DFT results

According to PBEsol+D3, tetragonal sodium silver indium sulfide (NaAgIn$_{2}$S$_{4}$) (I-4) has a volume per atom of 24.8 Å³ per atom.

According to r2SCAN, BeHg3TeS3 (R3m) has a formation energy from the elements of -0.37 eV per atom.

According to r2SCAN, orthorhombic V$_{3}$CN$_{2}$ (Immm) has an average DOS within approximately ±0.2 eV of the Fermi level of 0.706 states/eV per atom.

According to LDA, monoclinic W$_{4}$TeSe$_{7}$ (Cm) has a calculated band gap of 0.92 eV.

According to PBEsol, tetragonal Ca$_{2}$AuAg intermetallic (P4/mmm) has an orientationally averaged ρλ figure of merit of 9.434 10⁻¹⁶ Ω m², a (ρλ)_ab of 9.423 10⁻¹⁶ Ω m², a c-axis resistivity scaling figure of merit (ρ$_{0λ}$) of 9.455 10⁻¹⁶ Ω m², a ν$_{VRH}$ of 0.314, a polycrystalline longitudinal elastic wave velocity v$_{l}$ of 3.385 km s⁻¹ and an isotropic aggregate V$_{S}$ of 1.762 km s⁻¹.

At the rVV10 level, monoclinic Ti$_{3}$S$_{5}$Se (Cm) (in the unit cell of Hf$_{3}$S$_{5}$Se) (remark: without LO-TO splitting) shows a top zone-centre optical mode of 327 cm^-1.

At the HSE06 level, Cd3Zn3SeTe5 (P3m1) shows a length of lattice vector a of 4.430 Å, a c-axis lattice parameter of 21.98 Å, a D$_{calc}$ of 5.559 g/cm^3, an average distance from each atom to its closest neighbor of 2.686 Å, a shortest bond length from Zn to its first coordination sphere of 2.477 Å and a distance from zinc to the furthest atom in its first coordination sphere of 2.700 Å.

According to r2SCAN, Zn4SSe2Te (P-4m2) has a directional harmonic mean hole mass ⟨1/m$_{h}$*⟩⁻¹ of 0.306 mₑ.

At the PET-OMat-S (machine-learned potential) level, hcp cobalt shows a volume per atom of 10.8 Å³ per atom. As measured, it has a volume of 11.07 Å³/atom (diffraction).

At the r²SCAN+rVV10 level, L10 MnNi (P4/mmm) shows a net magnetization of 0.00 μ_B/atom.

According to r2SCAN, RbAsS2 (Cc) (+2% biaxial strain in the (010) plane, other dimensions held) (remark: without LO-TO splitting) has a top zone-centre optical mode of 435 cm^-1.

According to optB88-vdW, Sr4As2N (I4/mmm) (remark: doubtful: the average over energy may be far from the value at the Fermi level itself, and can even change the other way) has an average DOS within approximately ±0.2 eV of the Fermi level of 0.706 states/eV per atom.

According to PET-MAD-S 1.6 (machine-learned potential), tetragonal AgIn$_{2}$PS$_{2}$ (I-4m2) has a wavenumber of the lowest-lying optical phonon at the Brillouin zone centre (negative if imaginary) of 34.80 cm^-1, an isotropic average of the lattice thermal conductivity tensor at 300 K of 1.323 W/(m·K), a lattice contribution to the thermal conductivity normal to the c axis at 300 K of 1.721 W/(m·K) and an isotopically pure lattice thermal conductivity κ$_{pure}$ at 300 K, averaged over x, y and z of 1.326 W/(m·K).

At the PBEsol level, rhombohedral Al$_{3}$PO$_{7}$ (R3m) shows a directionally averaged long-wavelength refractive index of 1.721 and a birefringence n$_{∥}$ − n$_{⊥}$ relative to the optic axis of -0.012.

According to rev-vdW-DF2, tetragonal Nb$_{7}$Pt intermetallic (P4/mmm) has a wavenumber of the lowest-lying optical phonon at the Brillouin zone centre (negative if imaginary) of 104.6 cm^-1.

At the r2SCAN level, In3Al2As2P3 (Imm2) shows a wavenumber of the lowest-lying optical phonon at the Brillouin zone centre (negative if imaginary) of 48.92 cm^-1, an isotropic average of the lattice thermal conductivity tensor at 300 K of 18.40 W/(m·K) and an isotopically pure lattice thermal conductivity κ$_{pure}$ at 300 K, averaged over x, y and z of 18.42 W/(m·K).

At the WC level, LuInSe2 (R-3m) shows a directional harmonic mean hole mass ⟨1/m$_{h}$*⟩⁻¹ of 0.176 mₑ.

At the r2SCAN level, In2Ga3BSb6 (Pmm2) shows a formation energy from the elements of -0.03 eV per atom.

At the PBEsol level, tetragonal InAl$_{2}$PAs$_{2}$ (I-4m2) (under 3 GPa) shows a volume per atom of 22.7 Å³ per atom.

At the PBEsol level, tetragonal RuRh$_{3}$Al$_{4}$ intermetallic (P4/mmm) shows an elastic stiffness coefficient c$_{33}$ of 375.2 GPa, an elastic stiffness coefficient c$_{44}$ of 120.6 GPa, a ν$_{VRH}$ of 0.263, a polycrystalline longitudinal elastic wave velocity v$_{l}$ of 6.769 km s⁻¹, an isotropic aggregate V$_{S}$ of 3.838 km s⁻¹ and an elastic Debye temperature θ$_{D}$ of 538.7 K.

At the vdW-DF level, orthorhombic indium tin fluoride (InSnF$_{5}$) (Immm) shows a calculated smallest direct gap of 2.294 eV.

According to MACE-MPA-0 (machine-learned potential), monoclinic MnPdNi$_{10}$ intermetallic (C2/m) (remark: without LO-TO splitting) has a top zone-centre optical mode of 274 cm^-1.

At the PBEsol level, monoclinic Zr$_{2}$Co$_{2}$FeNi intermetallic (C2/m) (remark: without LO-TO splitting) shows a top zone-centre optical mode of 320 cm^-1.

At the PET-MAD-S 1.6 (machine-learned potential) level, Ga6P3As2Sb (P3m1) shows an elastic stiffness coefficient c$_{44}$ of 35.30 GPa, a ν$_{VRH}$ of 0.243, an empirically predicted hardness H$_{V}$ of 6.337 GPa, a polycrystalline longitudinal elastic wave velocity v$_{l}$ of 5.058 km s⁻¹, an isotropic aggregate V$_{S}$ of 2.948 km s⁻¹ and an elastic Debye temperature θ$_{D}$ of 345.2 K.